| Crystal | Symmetry | Case | expt. | Method | Remark | Result |
|---|---|---|---|---|---|---|
| Cs$_{2}$TaF$_{2}$Br$_{4}$ | C2/m | neutral interstitial tantalum (Ta$_\text{i}$), 36-atom simulation cell | - | DFT (PBEsol) | - | density of states N(E) averaged over approximately E$_{F}$ ± 0.4 eV 0.305 states/eV per atom |
| Mg4STe3 | Pmn21 | - | - | r2SCANh | - | calculated largest gap near E$_{F}$ 3.560 eV; calculated HOMO-LUMO energy gap ΔE$_{HL}$ 3.560 eV |
| Mg$_{14}$YSn | P-6m2 | neutral hydrogen interstitial (H$_\text{i}$), 32-atom simulation cell | - | r2SCAN meta-GGA | - | maximum atomic displacement in the host lattice 0.091 Å |
| 2H-copper aluminum dioxide | - | zirconium substitutional on copper (Zr$_\text{Cu}$), 1 of 8 replaced | - | mBEEF | doubtful: the moment doesn't fit the electron count, so bands are partly filled on this k-mesh | net spin magnetization integrated over the cell 1.56 Bohr magnetons; largest local magnetic moment (spin contribution) 0.568 Bohr magnetons |
| Ti$_{2}$MoMn$_{3}$ | P4/mmm | - | - | DFT (PBEsol) | - | cell length a 2.943 Å; length of lattice vector c 8.834 Å; crystallographic density D$_{x}$ 7.739 g/cc; mean nearest-neighbour (NN) spacing 2.533 Å; minimum atomic pair distance r$_{min}$ 2.532 Å |
| NbV2S6 | P-31m | - | - | r2SCAN+D3(BJ) | - | average volume per atom 18.3 Å³/atom |
| BaCa$_{2}$Mg$_{2}$In$_{2}$ | R-3m | - | - | DFT (PBEsol) | - | density of states N(E) averaged over approximately E$_{F}$ ± 0.2 eV 0.583 states/eV per atom; G$_{H}$ 20.72 GPa; polycrystalline Young's modulus (Hill) 50.02 GPa; C11 68.26 GPa; C12 17.78 GPa; C13 14.27 GPa |
| MgHg2Se3 | Imm2 | - | - | SevenNet-l3i5 (machine-learned potential) | without LO-TO splitting | maximum zone-center phonon frequency (no LO-TO splitting) 257 cm-1 |
| V2MnPd8 | C2/m | - | - | r2SCAN meta-GGA | - | cell length a 13.89 Å; cell length b 3.928 Å; length of lattice vector c 6.166 Å; crystallographic density D$_{x}$ 10.35 g/cc; mean nearest-neighbour (NN) spacing 2.665 Å; angle between the a and c axes of the conventional cell 105.9 degrees |
| BaOsF6 | R-3m | K substituting for Ba, 1 in 4 | - | r2SCAN+D3(BJ)-ATM | - | net spin magnetization integrated over the cell 9 Bohr magnetons; largest local magnetic moment (spin contribution) 1.330 Bohr magnetons |
| In$_{2}$Ag$_{2}$Au$_{2}$BiSb | Amm2 | - | - | PET-OMAD-S (machine-learned potential) | - | G$_{H}$ 18.49 GPa; polycrystalline Young's modulus (Hill) 51.34 GPa; highest Γ-point phonon frequency of the simulation cell 150.1 cm-1; ν$_{VRH}$ 0.388; longitudinal acoustic velocity (polycrystalline average) 3.003 km/s; transverse elastic wave velocity in the polycrystal 1.283 km/s |
| SnPtO$_{4}$ | I4$_{1}$md | (110) surface, 4.6 Å thin film | - | DFT (PBEsol) | - | surface formation energy 1.50 J m⁻² |
| CaCrP2O7 | P-1 | neutral Ca-on-Cr antisite, 44-atom cell | - | HSE06 hybrid DFT | not the ground state | calculated largest gap near E$_{F}$ 4.241 eV; calculated HOMO-LUMO energy gap ΔE$_{HL}$ 4.241 eV; net spin magnetization integrated over the cell 12 Bohr magnetons; largest local magnetic moment (spin contribution) 3.334 Bohr magnetons |
| BaAuSn | Imm2 | - | - | DFT (PBEsol) | - | density of states N(E) averaged over approximately E$_{F}$ ± 0.4 eV 0.401 states/eV per atom |
| AlB$_{3}$N$_{4}$ | P-43m | - | - | HSE06 hybrid DFT | - | cell length a 3.809 Å |
| ZrTaC$_{2}$ | P4/nmm | - | - | DFT (PBEsol) | - | average volume per atom 11.8 Å³/atom |
| Chevrel phase Mo$_{6}$CdS$_{8}$ | - | - | - | GFN1-xTB (tight binding) | - | density of states N(E) averaged over approximately E$_{F}$ ± 0.4 eV 0.793 states/eV per atom |
| MnP-type PdSi | Pnma | - | formation enthalpy -57.8 kJ/mol | AM05 | doubtful: it includes the strain energy of another functional's geometry | formation energy from the elements -0.64 eV/atom |
| ordered Ga$_{0.2}$Al$_{0.8}$N | Cm | neutral gallium monovacancy (V$_\text{Ga}$), 50-atom simulation cell | - | r2SCAN+D3(BJ) | - | net spin magnetization integrated over the cell 3 Bohr magnetons; largest local magnetic moment (spin contribution) 0.545 Bohr magnetons |
| SnSb$_{2}$Te$_{4}$ | R-3m | palladium substitutional on antimony (Pd$_\text{Sb}$), 1 of 8 replaced | - | DFT (PBEsol) | doubtful: it includes the strain energy of another functional's geometry | energy of substitution 0.42 eV |
| titanium(IV) oxide-II | Pbcn | (110) surface, 3.5 Å thin film | TiO2 (Pbcn): band gap 3.18 eV (powder, nanostructure, valence-loss EELS and UV-VIS diffuse reflectance) | HSE06 hybrid DFT | - | calculated E$_{g}$ 4.94 eV |
| TaW2CN2 | P3m1 | neutral W vacancy (next to 6 N), 24-atom cell | - | WC | - | density of states N(E) averaged over approximately E$_{F}$ ± 0.4 eV 0.280 states/eV per atom |
| PdHg | P2$_{1}$3 | (001) surface, 13.0 Å thin film | - | HSE12 | - | density of states N(E) averaged over approximately E$_{F}$ ± 0.2 eV 0.200 states/eV per atom |
| SrGe$_{2}$O$_{5}$ | P-1 | neutral germanium monovacancy (V$_\text{Ge}$) (site 3 of 3), 48-atom simulation cell | - | HSE06 hybrid DFT | doubtful | calculated largest gap near E$_{F}$ 2.334 eV |
| MgRuIn$_{2}$ | Cmcm | - | - | DFT (PBEsol) | - | density of states N(E) averaged over approximately E$_{F}$ ± 0.2 eV 0.326 states/eV per atom; G$_{H}$ 39.42 GPa; polycrystalline Young's modulus (Hill) 102.9 GPa; ν$_{VRH}$ 0.305; longitudinal acoustic velocity (polycrystalline average) 4.286 km/s; transverse elastic wave velocity in the polycrystal 2.269 km/s |
| Z-phase TaCrN | - | (100) surface, 4.5 Å thin film | - | TM | doubtful: it includes the strain energy of another functional's geometry | surface formation energy 3.54 J m⁻² |
| TaCuZn$_{2}$ | P4mm | - | - | PET-OMat-S (machine-learned potential) | - | lowest optical phonon frequency at Γ (imaginary shown as negative) 102.8 cm-1 |
| Hf$_{2}$ZrIrN | Cmcm | - | - | PET-OMat-S (machine-learned potential) | - | lowest optical phonon frequency at Γ (imaginary shown as negative) 67.46 cm-1 |
| At$_{2}$Br | C2 | atomically thin sheet, 2 layers thick | - | rVV10 | - | IP 5.93 eV |
| Na$_{2}$AcYS$_{4}$ | P2/m | arsenic substitutional on sulfur (As$_\text{S}$) (next to 2 Ac, 3 Na and 1 Y), 1 of 16 replaced | - | DFT (PBEsol) | doubtful: differences from other cells or methods may come from unequal k-meshes, smearings or other settings | largest local magnetic moment (spin contribution) 0.489 Bohr magnetons |
| ordered Sr$_{0.5}$Ca$_{0.5}$I$_{2}$ | P2/m | tellurium substitutional on iodine (Te$_\text{I}$) (next to 1 Ca and 2 Sr), 1 of 16 replaced | - | rVV10 | - | net spin magnetization integrated over the cell 1 Bohr magnetons; largest local magnetic moment (spin contribution) 0.536 Bohr magnetons |
| Ca$_{6}$TaO$_{8}$ | I4/mmm | - | - | HSE06 hybrid DFT | - | density of states N(E) averaged over approximately E$_{F}$ ± 0.4 eV 0.281 states/eV per atom |